At the PET-MAD-S 1.6 (machine-learned potential) level, BAlAs2 [P-4m2, no. 115] shows a bulk modulus of 87 GPa.
According to rev-vdW-DF2, VPtS2Se2 [P3m1] has a density of states within about 0.2 eV of the Fermi level of 0.407 states/eV per atom, a spin polarisation near the Fermi level of 71.40 % and a largest spin moment on one atom of 1.248 μB.
According to PBE+D3(BJ), MgI2O6 [P3] (-1.6% biaxial strain in the (0001) plane) has a computed smallest direct gap of 3.388 eV.
At the GFN1-xTB (tight binding) level, GaP shows a shear modulus (Hill average) of 38.93 GPa, a Young's modulus (Hill average) of 98.23 GPa, an elastic constant C11 of 105.2 GPa, an elastic constant C12 of 50.46 GPa, an elastic constant C44 of 49.27 GPa and a Poisson's ratio (Hill average) of 0.262. When GaP (F-43m) is measured, the shear modulus is 56.5 GPa, the Young's modulus is 142 GPa, the C11 is 141.2 GPa (single crystal, 300 K), the C12 is 62.53 GPa (zincblende, single crystal, 300 K, n-type, 1-8e16 cm-3), the C44 is 70.33 GPa (single crystal, 300 K) and the Poisson's ratio is 0.244 (isotropic average of measured elastic constants).
According to r2SCAN, PdAgSi2 [Cmcm, no. 63] (remark: doubtful: it includes the strain energy of another functional's geometry) has a formation energy of -0.01 eV per atom.
At the PBE level, CSi3 [P3m1] (-0.5% uniaxial strain along [0001]) shows a mean transverse strain of 0.143 %.
According to PET-OMat-S (machine-learned potential), BiWO4 [I41/a, no. 88] has a volume of 13.9 Å³ per atom.
At the MACE-MPA-0 (machine-learned potential) level, BaNbPO2 [P4/mmm] shows an elastic constant C44 of 34.42 GPa, a Poisson's ratio (Hill average) of 0.307, a longitudinal speed of sound in a polycrystal of 5.687 km/s, a transverse speed of sound in a polycrystal of 2.999 km/s and an elastic Debye temperature of 383.6 K.
At the rev-vdW-DF2 level, BiGa2I [P-6m2, no. 187] shows a volume of 33.9 Å³ per atom.
At the r2SCAN level, Li2TiSiO5 [P4/nmm] (-0.75% biaxial strain in the (001) plane) shows a volume of 10.0 Å³ per atom.
At the PBE level, SiO2 [C2/c, no. 15] shows a formation energy of -2.81 eV per atom. When SiO2 (phase not stated) is measured, the formation enthalpy is -217.7 kcal/mol (298 K, crystalline).
At the PBE+D3(BJ) level, In2Si2O7 [C2/m] (+2.25% biaxial strain in the (100) plane) shows a volume of 12.6 Å³ per atom. In the lab, unstrained In2Si2O7 (C2/m) shows a volume of 11.89 Å³/atom (300 K, diffraction).
According to BLYP, SrBi2O6 [P-31m] (+1.5% uniaxial strain along [0001]) has an energy relative to the unstrained cell of 0.627 meV/atom and a uniaxial stress, positive in tension of 0.797 GPa.
At the PBE level, an ultrathin sheet of WS2 (in-plane strain: -2%, biaxial) shows an electron affinity of 3.68 eV.
According to PBEsol, ordered Na0.5Li0.5MnO2 [P2, no. 3] (-1% uniaxial strain parallel to [001]) has a longest distance from O to its first shell of neighbours of 2.349 Å and a mean transverse strain of 0.242 %.
At the PBEsol level, Sn3GeSi2N8 [Pm] (+0.75% biaxial strain in the (100) plane) shows an energy relative to the unstrained cell of 1.188 meV/atom and a mean in-plane stress, positive in tension of 2.030 GPa.
At the HSE06@PBE level, ordered W0.25Mo0.75Te2 [Pmm2, no. 25] (+0.5% uniaxial strain parallel to [100]) shows a computed band gap of 1.10 eV.
At the PBE level, AlInGa2O6 [R3] (remark: doubtful: it includes the strain energy of another functional's geometry) shows a formation energy of -1.99 eV per atom.
According to PBE, Rb2LiBiCl6 [P4/mmm] has a mean electron effective mass of 0.24 electron masses.
According to SCAN, Sn2AgIrHf2 [R3m, no. 160] has a computed band gap of 0.95 eV.
At the PBE+D3(BJ) level, GaS [P-6m2, no. 187] shows a density of 3.951 g/cm³, a mean distance to the nearest neighbour of 2.340 Å, a lattice constant a of 3.588 Å, a lattice constant c of 15.34 Å and a mean distance from the S site to its 3 nearest neighbours of 2.340 Å. Measurements on GaS (hexagonal (lamellar), P63/mmc) find a density of 3.86 g/cm³.
According to PET-OMat-S (machine-learned potential), Co2IrSi6 [Immm, no. 71] has a formation energy of -0.45 eV per atom.
At the PBEsol level, CoRuV2Ge2 [Pmn21, no. 31] shows a volume of 13.3 Å³ per atom.
At the SCAN level, CoFe2 [R32, no. 155] ((0001) in-plane biaxial strain of -2.25%, no out-of-plane cell relaxation) shows a density of states within about 0.2 eV of the Fermi level of 1.255 states/eV per atom.
According to LDA, wurtzite SiC (input structure: wurtzite (B4)) (remark: doubtful: it includes the strain energy of another functional's geometry) has a formation energy of -0.29 eV per atom. Experiment gives SiC (3C, F-43m) a formation enthalpy of -62.7 kJ/mol (298 K).
At the PBEsol level, ordered Al0.5Ga0.5N [P4/mmm, no. 123] (+0.5% uniaxial strain parallel to [110]) shows a lowest optical phonon at the zone centre (negative if imaginary) of 216.5 cm⁻¹ and a mean electronic relative permittivity of 6.512. In the lab, Al0.5Ga0.5N (alloy, P63mc) shows an electronic permittivity of 4.4 (film, in the basal plane, infrared ellipsometry).
According to rigid-ion Morse (force field), TiSiO4 [P2, no. 3] has a bulk modulus of 18 GPa.
At the PET-OMat-S (machine-learned potential) level, simple cubic Sb shows a volume of 29.6 Å³ per atom. In experiments on Sb (Pm-3m), the volume is 31.55 Å³/atom (diffraction).
According to SevenNet-l3i5 (machine-learned potential), ZnAuMn2 [P4/mmm, no. 123] (-1% uniaxial strain parallel to [110]) (remark: doubtful: it relaxed to a cell whose proportions differ from the given one's by over 8%) has a volume of 15.7 Å³ per atom.
At the PBE level, MoNbTe4 [P-6m2, no. 187] (-4.5% uniaxial strain parallel to [11-20]) shows a computed band gap of 0.00 eV.
According to PBE+D3(BJ), ordered HfS0.5Se0.5Te [P3m1, no. 156] (ordered, space group P3m1, 40% unlike pairs) has a density of states within about 0.4 eV of the Fermi level of 0.224 states/eV per atom and an energy relative to the P3m1 order with 20% unlike pairs of -1.079 meV/atom.
According to LDA, ordered In0.5Ga0.25Al0.25As0.5P0.5 [Pmm2, no. 25] ([100]–[010] shear strain: +1.5%) has a mean distance to the nearest neighbour of 2.438 Å, a shortest distance from Al to its first shell of neighbours of 2.384 Å and a longest distance from Al to its first shell of neighbours of 2.445 Å.